First-principles data

CdAl10O16 (space group R3m)
functional: r²SCAN
net magnetic moment: 0.00 μB/atom

ScSnH (space group P-6m2)
functional: r²SCAN
formation energy: -0.62 eV/atom

Mn3Pt7(001) (space group C2/m)
functional: r²SCAN
work function: 4.76 eV

MgAl2O4 spinel (space group Fd-3m)
functional: r²SCAN+rVV10
volume: 9.4 Å³/atom
experiment: volume 9.45 Å³/atom (diffraction)